Computed values

DFT (PBEsol) gives ordered In₂S₀.₅Te₂.₅ (space group C2/m, No. 12) a theoretical density of 6.566 g/cm³, an average nearest-neighbor distance of 2.872 angstrom, a unit-cell parameter a of 17.97 angstrom, a b of 4.137 angstrom, a unit cell dimension c of 8.078 angstrom and an angle β between the conventional lattice vectors a and c of 107.9 °.

r2SCAN meta-GGA predicts that Sr2CrTaO6 (space group P4/mbm) (remark: not the ground state) has a theoretical density of 6.782 g/cm³, an average nearest-neighbor distance of 2.096 angstrom, a unit-cell parameter a of 5.574 angstrom and a unit cell dimension c of 7.947 angstrom.

HSE06 hybrid DFT gives BaCa₃Zn₂N₂As₂ (space group Pm, No. 6) a theoretical density of 4.371 g/cm³, an average nearest-neighbor distance of 2.246 angstrom, a unit-cell parameter a of 6.861 angstrom, a b of 3.942 angstrom, a unit cell dimension c of 8.340 angstrom and an angle β between the conventional lattice vectors a and c of 107.5 °.

r2SCAN meta-GGA gives YRh₂Al₂ (space group I4/mmm, No. 139) a theoretical density of 6.553 g/cm³, an average nearest-neighbor distance of 2.608 angstrom, a unit-cell parameter a of 3.943 angstrom, a unit cell dimension c of 11.36 angstrom and an average nearest-neighbor distance at the 5-coordinate Rh site of 2.520 angstrom.

DFT (PBEsol) predicts that Sc₂CoCrO₆ (space group R-3, No. 148) has a theoretical density of 4.965 g/cm³, an average nearest-neighbor distance of 1.936 angstrom, a unit-cell parameter a of 5.182 angstrom, a unit cell dimension c of 12.81 angstrom and an average nearest-neighbor distance at the 9-coordinate Sc site of 2.411 angstrom.

r2SCAN meta-GGA predicts that La2Ni4AuSi3 (space group P-4m2) has a theoretical density of 7.880 g/cm³, an average nearest-neighbor distance of 2.527 angstrom, a unit-cell parameter a of 4.155 angstrom, a unit cell dimension c of 9.690 angstrom and an average nearest-neighbor distance at the 4-coordinate Au site of 2.508 angstrom.

rev-vdW-DF2 predicts that VSTe (space group R-3m) has a theoretical density of 5.497 g/cm³, an average nearest-neighbor distance of 2.466 angstrom, a unit-cell parameter a of 3.409 angstrom, a unit cell dimension c of 37.93 angstrom and an average nearest-neighbor distance at the 3-coordinate V site of 2.336 angstrom.

HSE06 hybrid DFT predicts that Mg₄ZnCdS₆ (space group C2, No. 5) has a theoretical density of 3.632 g/cm³, an average nearest-neighbor distance of 2.567 angstrom, a unit-cell parameter a of 6.400 angstrom, a b of 11.07 angstrom, a unit cell dimension c of 6.405 angstrom and an angle β between the conventional lattice vectors a and c of 109.6 °.

rev-vdW-DF2 gives RbMnP (space group P4/nmm, No. 129) (remark: doubtful: this method may have relaxed the cell to another structure than the given one) a theoretical density of 3.358 g/cm³, an average nearest-neighbor distance of 2.681 angstrom, a unit-cell parameter a of 3.921 angstrom, a unit cell dimension c of 11.03 angstrom and an average nearest-neighbor distance at the 4-coordinate P site of 2.332 angstrom. In the lab, it shows a = 4.284 Å (292 K, neutron powder diffraction).

HSE06 hybrid DFT predicts that SrAl₂O₄ (space group P2₁/m, No. 11) has a theoretical density of 4.399 g/cm³, an average nearest-neighbor distance of 1.970 angstrom, a unit-cell parameter a of 5.614 angstrom, a b of 3.839 angstrom, a unit cell dimension c of 7.339 angstrom and an angle β between the conventional lattice vectors a and c of 101.1 °.

DFT (PBEsol) gives CsRbCd₂SbP (space group P-3m1, No. 164) a theoretical density of 4.785 g/cm³, an average nearest-neighbor distance of 3.051 angstrom, a unit-cell parameter a of 4.635 angstrom, a unit cell dimension c of 22.23 angstrom and an average nearest-neighbor distance at the 3-coordinate Cd site of 2.677 angstrom.

r2SCAN meta-GGA predicts that Rb2NaTa3Se9 (space group P-3m1) has a theoretical density of 6.080 g/cm³, an average nearest-neighbor distance of 2.753 angstrom, a unit-cell parameter a of 7.196 angstrom, a unit cell dimension c of 8.815 angstrom and an average nearest-neighbor distance at the 2-coordinate Se site of 2.544 angstrom.

DFT (PBEsol) gives TiWMn₄ (space group P-3m1, No. 164) a theoretical density of 10.34 g/cm³, an average nearest-neighbor distance of 2.432 angstrom, a unit-cell parameter a of 4.669 angstrom, a unit cell dimension c of 7.680 angstrom and an average nearest-neighbor distance at the 16-coordinate W site of 2.769 angstrom.

HSE06+D3 predicts that Be2Br3I (space group Cm) has a theoretical density of 3.411 g/cm³, an average nearest-neighbor distance of 2.220 angstrom, a unit-cell parameter a of 12.55 angstrom, a b of 5.648 angstrom, a unit cell dimension c of 5.923 angstrom and an angle β between the conventional lattice vectors a and c of 116.8 °.

r2SCAN meta-GGA predicts that CaSc₂Ni (space group P4/mmm, No. 123) has a theoretical density of 3.328 g/cm³, an average nearest-neighbor distance of 2.868 angstrom, a unit-cell parameter a of 3.255 angstrom, a unit cell dimension c of 8.887 angstrom and an average nearest-neighbor distance at the 12-coordinate Ca site of 3.584 angstrom.

HSE06 hybrid DFT predicts that Be₂HgZnS₄ (space group Cm, No. 8) has a theoretical density of 4.666 g/cm³, an average nearest-neighbor distance of 2.182 angstrom, a unit-cell parameter a of 12.53 angstrom, a b of 3.692 angstrom, a unit cell dimension c of 6.438 angstrom and an angle β between the conventional lattice vectors a and c of 99.71 °.

r2SCAN meta-GGA predicts that AgCu₈ (space group C2/m, No. 12) has a theoretical density of 9.360 g/cm³, an average nearest-neighbor distance of 2.511 angstrom, a unit-cell parameter a of 10.98 angstrom, a b of 3.636 angstrom, a unit cell dimension c of 5.770 angstrom and an angle β between the conventional lattice vectors a and c of 108.3 °.

r2SCAN meta-GGA predicts that Ta₄Co₃Ir₃Al₆ (space group C2, No. 5) has a theoretical density of 11.66 g/cm³, an average nearest-neighbor distance of 2.666 angstrom, a unit-cell parameter a of 16.55 angstrom, a b of 5.457 angstrom, a unit cell dimension c of 5.473 angstrom and an angle β between the conventional lattice vectors a and c of 109.2 °.

DFT (PBEsol) gives Sc4SbTe3 (space group Cmmm) a theoretical density of 5.785 g/cm³ and an average nearest-neighbor distance of 2.877 angstrom.

DFT (PBEsol) predicts that BaGd₂Se₃ (space group P-3m1, No. 164) (remark: not the ground state) has a theoretical density of 7.093 g/cm³, an average nearest-neighbor distance of 2.953 angstrom, a unit-cell parameter a of 4.190 angstrom, a unit cell dimension c of 10.60 angstrom and an average nearest-neighbor distance at the 6-coordinate Gd site of 2.906 angstrom.

HSE06 hybrid DFT gives Na3LiS4 (space group Amm2) a theoretical density of 1.642 g/cm³, an average nearest-neighbor distance of 2.375 angstrom, a unit-cell parameter a of 4.939 angstrom, a b of 9.502 angstrom, a unit cell dimension c of 8.799 angstrom and a S-site bond distance averaged over the first neighbor shell of 2.115 angstrom.

r2SCAN meta-GGA predicts that Ga₆AsBi₅ (space group R3, No. 146) has a theoretical density of 7.037 g/cm³, an average nearest-neighbor distance of 2.629 angstrom, a unit-cell parameter a of 7.609 angstrom, a unit cell dimension c of 21.72 angstrom and an average nearest-neighbor distance at the 4-coordinate Bi site of 2.741 angstrom.

r2SCAN meta-GGA predicts that Ni₂CuIn₅ (space group Imm2, No. 44) has a theoretical density of 7.960 g/cm³, an average nearest-neighbor distance of 2.715 angstrom, a unit-cell parameter a of 3.074 angstrom, a b of 4.214 angstrom, a unit cell dimension c of 24.32 angstrom and an average nearest-neighbor distance at the 12-coordinate In site of 3.132 angstrom.

r2SCAN meta-GGA predicts that Cs2PtCl4IBr (space group I4mm) has a theoretical density of 4.496 g/cm³, an average nearest-neighbor distance of 2.702 angstrom, a unit-cell parameter a of 7.782 angstrom, a unit cell dimension c of 9.873 angstrom and an average nearest-neighbor distance at the 6-coordinate Pt site of 2.426 angstrom.

DFT (PBEsol) predicts that TiNiCu (space group Cmcm, No. 63) has a theoretical density of 7.605 g/cm³, an average nearest-neighbor distance of 2.517 angstrom, a unit-cell parameter a of 2.640 angstrom, a b of 13.39 angstrom, a unit cell dimension c of 4.204 angstrom and an average nearest-neighbor distance at the 12-coordinate Ni site of 2.566 angstrom.

DFT (PBEsol) gives GaNi₆Si (space group P4/mmm, No. 123) a theoretical density of 8.751 g/cm³, an average nearest-neighbor distance of 2.442 angstrom, a unit-cell parameter a of 3.496 angstrom, a unit cell dimension c of 6.986 angstrom and an average nearest-neighbor distance at the 12-coordinate Ga site of 2.498 angstrom.

r2SCAN meta-GGA predicts that La2Y4Au4ZnAgIn6 (space group Imm2) has a theoretical density of 8.900 g/cm³, an average nearest-neighbor distance of 2.935 angstrom, a unit-cell parameter a of 8.300 angstrom, a b of 13.31 angstrom, a unit cell dimension c of 7.711 angstrom and an average nearest-neighbor distance at the 11-coordinate La site of 3.299 angstrom.

r2SCAN meta-GGA gives ThSnS₃ (space group P2₁/m, No. 11) a theoretical density of 5.851 g/cm³, an average nearest-neighbor distance of 2.739 angstrom, a unit-cell parameter a of 8.032 angstrom, a b of 4.005 angstrom, a unit cell dimension c of 8.547 angstrom and an angle β between the conventional lattice vectors a and c of 112.7 °.

r2SCAN meta-GGA predicts that NbRuAl (space group Amm2, No. 38) has a theoretical density of 7.895 g/cm³, an average nearest-neighbor distance of 2.612 angstrom, a unit-cell parameter a of 8.081 angstrom, a b of 5.230 angstrom, a unit cell dimension c of 8.795 angstrom and a Nb-site bond distance averaged over the first neighbor shell of 3.002 angstrom.

r2SCAN meta-GGA predicts that FeNiMn₂O₆ (space group R3, No. 146) (remark: not the ground state) has a theoretical density of 5.558 g/cm³, an average nearest-neighbor distance of 1.926 angstrom, a unit-cell parameter a of 4.944 angstrom, a unit cell dimension c of 13.56 angstrom and an average nearest-neighbor distance at the 6-coordinate Mn site of 1.919 angstrom.

DFT (PBEsol) predicts that Cu4S (space group P-421c) has a theoretical density of 7.311 g/cm³, an average nearest-neighbor distance of 2.257 angstrom, a unit-cell parameter a of 4.609 angstrom, a unit cell dimension c of 6.122 angstrom and an average nearest-neighbor distance at the 2-coordinate Cu site of 2.336 angstrom.

HSE06 hybrid DFT predicts that TlInP₂S₆ (space group P2₁, No. 4) has a theoretical density of 3.510 g/cm³, an average nearest-neighbor distance of 2.184 angstrom, a unit-cell parameter a of 6.572 angstrom, a b of 9.694 angstrom, a unit cell dimension c of 8.536 angstrom and an angle β between the conventional lattice vectors a and c of 93.97 °.